Simulation summary

crystal & symmetry & case & theory & volume per atom [Å3/atom] & lab value \\
\hline
Y3AlN & Pm-3m & +0.8% biaxial strain in the (111) plane & TM & 21.7 & - \\
Nb$_{2}$RuMo & Pmmm & - & PET-OMAD-S (machine-learned potential) & 15.9 & - \\
Ba$_{2}$SrMg$_{2}$As$_{4}$ & C2/m & - & PET-OMat-S (machine-learned potential) & 29.1 & - \\
ordered Zr$_{0.25}$Ti$_{0.75}$CoSi & I4mm & - & DFT (PBEsol) & 13.4 & - \\
ordered Ti$_{0.25}$Zr$_{0.75}$S$_{1.25}$Se$_{0.75}$ & P3m1 & - & optPBE-vdW & 24.1 & - \\
MoCo$_{2}$B$_{4}$ & Immm & - & r²SCAN+rVV10 & 8.1 & volume 8.34 Å³/atom (diffraction) \\
ordered CoPSe$_{0.25}$S$_{0.75}$ & R3 & +2.4% biaxial strain in the (10-10) plane & MACE-MPA-0+D3(BJ) (machine-learned potential) & 13.9 & - \\
Fe$_{5}$Ga & Cmmm & - & N12 & 11.3 & - \\
La$_{2}$Se$_{3}$ & R-3c & - & AM05 & 32.7 & - \\
Hg$_{2}$Mg$_{4}$SeTe$_{5}$ & P3m1 & - & PET-OMat-S (machine-learned potential) & 34.2 & - \\
ordered Cd$_{0.5}$Hg$_{0.25}$Zn$_{0.25}$Se$_{0.75}$S$_{0.25}$ & Pmm2 & -1.2% biaxial strain in the (001) plane & Stillinger-Weber (force field) & 25.4 & - \\
YTiIr$_{2}$Al & I-4m2 & - & optB88-vdW & 18.6 & - \\
Ba$_{2}$MgS$_{2}$Br$_{2}$ & I4/mmm & -1% biaxial strain in the (100) plane & DFT (PBEsol) & 27.9 & - \\
ordered Cs$_{0.5}$K$_{0.5}$LiTe & P4mm & - & r2SCAN meta-GGA & 33.7 & - \\
Mg3Zn4S5Se2 & R3m & - & PBEsol+D3 & 21.0 & - \\
MgLaLuSiO$_{6}$ & R3 & - & DFT (PBEsol) & 10.6 & - \\
Sn$_{2}$PbTe$_{3}$ & P6$_{3}$22 & - & LAK & 36.5 & - \\
Fr$_{2}$CuAgTiTe$_{4}$ & C222 & - & HSE06 hybrid DFT & 36.2 & - \\
YCuGa$_{5}$ & P4/mmm & - & r2SCAN meta-GGA & 17.9 & - \\
ScPtAl & P-62m & - & BEEF-vdW & 17.8 & - \\
ordered Hf$_{1.5}$Ti$_{0.5}$CN & Cmmm & - & DFT (PBEsol) & 11.3 & - \\
B6O & R-3m & - & r2SCAN meta-GGA & 7.3 & volume 7.34 Å³/atom (diffraction) \\
LaAg$_{2}$Al$_{2}$ & I4/mmm & - & DFT-LDA & 20.4 & - \\
LaPtSi & I4$_{1}$md & -1.5% biaxial strain in the (001) plane & HSE12 & 21.7 & - \\